When hexagonal GaP (+2.4% biaxial strain in the (10-10) plane) is calculated with PBEsol+D3(BJ), the atomic volume is 20.6 Å³/atom. Experiment gives unstrained GaP (F-43m) a volume of 20.24 Å³/atom (diffraction).
We ran PBEsol on orthorhombic Cd2Zn2S3Se in Cmm2, #35 and found that its speed of sound (shear waves, polycrystal) is 2.184 km s⁻¹ and its Debye temperature from elastic constants is 258.4 K.
We ran HSE06 on tetragonal Ca2PtAuN in P4/mmm, #123 and found that its formation enthalpy is -0.69 eV atom⁻¹.
When monoclinic In3AlSb3As in Cm, #8 is calculated with PBEsol, the atomic volume is 31.4 Å³/atom.
When orthorhombic HfScCo in Ima2, #46 is calculated with HSE06, the density of states within about 0.4 eV of the Fermi energy is 0.773 states/eV per atom and the maximum zone-centre vibrational frequency of the computational cell is 253.5 cm^-1.
When hexagonal Y2CS in P63/mmc, #194 is calculated with LDA, the formation enthalpy is -1.40 eV atom⁻¹.
When rhombohedral Pb3ZnS3Te in R3m, #160 is calculated with HISS, the computed band gap is 1.32 eV.
We ran vdW-DF-cx on tetragonal TiNbS in P4/nmm, #129 and found that its computed band gap is 0.00 eV.
When rhombohedral Y2LuAlO6 in R-3, #148 (+2% biaxial strain in the (10-10) plane, other dimensions held) is calculated with PBEsol, the ΔE vs. the undeformed cell is 9.349 meV/atom and the avg. in-plane stress (+ = tension) is 5.976 GPa.
When tetragonal Ti3Ir2Pt in P4/mmm, #123 is calculated with PET-OMAD-S (machine-learned potential) (remark: without LO-TO splitting), the maximum zone-center phonon frequency (no LO-TO splitting) is 296 cm^-1.
We ran LDA on orthorhombic K2ZnSe2 in Ibam, #72 and found that its computed band gap is 2.20 eV. When K2ZnSe2 (Ibam) is measured, the band gap is 3.4 eV (powder, diffuse reflectance).
When Ag3Cu2 in Fmmm is calculated with BEEF-vdW, the density of states within about 0.4 eV of the Fermi energy is 0.279 states/eV per atom.